Simulation summary

## orthorhombic PbSn3S8 in Cmmm, no. 65
DFT-PBEsol results
volume: 24 Å³ per atom

## hexagonal Ga3PAs2 in P6_3mc, no. 186
PET-MAD-S 1.6+D3(BJ) (machine-learned potential) results
volume: 22 Å³ per atom

## orthorhombic NbVO4 in Cmmm, no. 65
DFT-PBE results
volume: 11 Å³ per atom

## trigonal ZnGeN2 in P3m1, no. 156
TPSS results
volume: 12 Å³ per atom
experiment: ZnGeN2 (Pna21): volume 11.40 Å³/atom (diffraction)

## tetragonal MgSnO3 in P4mm, no. 99
PBE+D3(BJ) results
volume: 14 Å³ per atom

## cubic MgPdZn2 in Fm-3m, no. 225
DFT-PBEsol results
volume: 15 Å³ per atom

## orthorhombic ZnGeO2 in Pnma, no. 62
DFT (LDA) results
volume: 15 Å³ per atom

## tetragonal Fe2CoNi in P4/mmm, no. 123, -2% biaxial strain in the (001) plane
PET-OMat-S (machine-learned potential) results
volume: 11 Å³ per atom

## orthorhombic Mg6CuSb in Amm2, no. 38
DFT-r2SCAN results
volume: 21 Å³ per atom

## cubic LiCuTi4S8 in F-43m, no. 216
DFT-PBE results
volume: 18 Å³ per atom

## β-Si3N4, at 7.5 GPa
MACE-MPA-0 (machine-learned potential) results
volume: 10 Å³ per atom
experiment: Si3N4 (P63/m) at ambient pressure: volume 10.40 Å³/atom (295 K, diffraction)

## monoclinic ZrPtS4 in P2/m, no. 10
PBE+D3(BJ) results
volume: 20 Å³ per atom

## monoclinic GeO2 in Cc, no. 9, -1.5% biaxial strain in the (001) plane
DFT-PBE results
volume: 17 Å³ per atom
experiment: unstrained GeO2 (P42/mnm): volume 9.21 Å³/atom (diffraction)

## orthorhombic V2H in C222, no. 21, -0.8% biaxial strain in the (100) plane
PET-MAD-S 1.6 (machine-learned potential) results
volume: 10 Å³ per atom

## monoclinic InGa3N2As2 in Pm, no. 6
PET-MAD-S 1.6 (machine-learned potential) results
volume: 17 Å³ per atom

## alpha-LiAlO2 in R-3m, +2.4% biaxial strain in the (0001) plane
PET-MAD-S 1.6 (machine-learned potential) results
volume: 8 Å³ per atom
experiment: unstrained LiAlO2 (P41212): volume 10.43 Å³/atom (345 K, diffraction)

## rock salt TaC
DFT (LDA) results
volume: 11 Å³ per atom
experiment: volume 11.04 Å³/atom (diffraction)

## MgCoTi2O6 in R3, +2.4% uniaxial strain along [1-100]
rigid-ion Morse (force field) results
volume: 11 Å³ per atom

## hexagonal LaZnTl in P6_3/mmc, no. 194
DFT-PBEsol results
volume: 25 Å³ per atom

## CoPdNi in P3m1, -2% biaxial strain in the (11-20) plane
DFT-PBE results
volume: 12 Å³ per atom

## orthorhombic SnTiO3 in Amm2, no. 38, at 10 GPa
DFT-PBE results
volume: 12 Å³ per atom

## orthorhombic GeTe in Pnma, no. 62
DFT (LDA) results
volume: 25 Å³ per atom
experiment: GeTe (Fm-3m): volume 27.27 Å³/atom (diffraction)

## monoclinic NbVGa6 in C2/m, no. 12
PET-MAD-S 1.6 (machine-learned potential) results
volume: 15 Å³ per atom

## Rb2CaHfSe4 in C2/m, +2.4% uniaxial strain along [100]
DFT-PBEsol results
volume: 29 Å³ per atom